At the r²SCAN+U level, triclinic magnesium vanadium oxide (Mg8V5O16) in P1, No. 1 shows a shear modulus μ of 87 GPa and a modulus of elasticity in tension of 221 GPa.
At the HSE06 level, orthorhombic terbium copper telluride (Tb7Cu2Te2) in Imm2, No. 44 shows an average volume per atom of 27.5 Å³/atom.
According to r²SCAN, cubic thulium lead carbide (Tm3PbC) in Pm-3m, No. 221 has a density ρ of 10.88 g/cm^3, a signed distance to the hull of all other phases (positive above) of -22 meV/atom and a DOS at the Fermi level of 0.43 per eV per atom.
At the r²SCAN level, the (31-1) surface of Sc5As2 in C2/c shows a surface energy σ of 1.18 J/m2.
According to PBEsol, monoclinic cadmium beryllium telluride (CdBe2Te3) in Cc, No. 9 (temperature: 300) has a c-axis lattice thermal conductivity at 300 K (BTE, PBEsol) of 8.00 W/(m·K).
According to r²SCAN+U+rVV10, hedenbergite (CaFeSi2O6) has a heat of formation of -2.93 eV per atom. Experimentally, it has a formation enthalpy of -2840 kJ/mol (298.15 K, critical compilation of experimental data).
At the r²SCAN level, orthorhombic vanadium nitride (V3N2) in Pmn21, No. 31 shows a heat of formation of -1.12 eV per atom.
According to G₀W₀@r²SCAN (with r²SCAN's spin-orbit coupling added), monoclinic RbTlGeS3 in C2/m, No. 12 has a calculated direct bandgap Eg,dir (G0W0 with SOC) of 3.61 eV and a calculated G₀W₀+SOC gap difference Eg(direct) − Eg(fundamental) of 0.38 eV.
At the r²SCAN+rVV10, from the Fermi surface level, Y2TeI2 in R-3m shows an average Drude plasma frequency of 3.11 eV.
According to HSE06, Cu4CdZnSn2S8 in P-42m has a birefringence Δn (λ = 248 nm, HSE06 bands) of 0.068 and a 248 nm refractive index calculated with the HSE06 hybrid functional of 3.02.
At the r²SCAN+rVV10 level, triclinic magnesium gold indium selenide (MgAuInSe3) in P1, No. 1 shows a density ρ of 5.97 g/cm^3 and a crystal binding energy relative to isolated atoms of 3.43 eV per atom.
According to r²SCAN, orthorhombic yttrium rhodium silicide (Y2RhSi) in Amm2, No. 38 has a shear modulus μ of 29 GPa and a modulus of elasticity in tension of 79 GPa.